First-principles data

compound, symmetry, system, functional, volume [Å³/atom], experiment
Hf2ZrTiO8 (hafnium zirconium titanium oxide), Pm, +3% (010) biaxial strain, SevenNet-0+D3(BJ) (machine-learned potential), 11.7, -
Ba2TiPbO6 (barium titanium lead oxide), P4/mmm, under 5 GPa pressure, MACE-MPA-0 (machine-learned potential), 14.2, -
tetragonal ZrO2, -, -1.5% (001) biaxial strain, MACE-MPA-0 (machine-learned potential), 11.5, unstrained ZrO2 (P42/nmc): volume 11.13 Å³/atom (diffraction)
ZnTe, F-43m, at 4 GPa, RPBE, 28.3, ZnTe (F-43m) at ambient pressure: volume 28.22 Å³/atom (diffraction)
WCrO6 (tungsten chromium oxide), P4cc, -, DFT-PBEsol, 12.4, -
Zn3AuSbO6, R-3c, -, DFT-PBEsol, 12.5, -
GaInPAs, P3m1, -, r²SCAN+D3(BJ), 23.9, -
BaTlSiH, P3m1, -, DFT-PBEsol, 23.2, -
Pb2ZnF6 (lead zinc fluoride), I4/mmm, -, rVV10, 14.2, -
Mn2OS, R-3m, -, DFT-PBE, 13.5, -
Au4PbSiSb4, Amm2, -, MACE-MPA-0 (machine-learned potential), 26.5, -
MoCoSi4 (molybdenum cobalt silicide), R-3m, under 10 GPa pressure, DFT-PBEsol, 13.3, -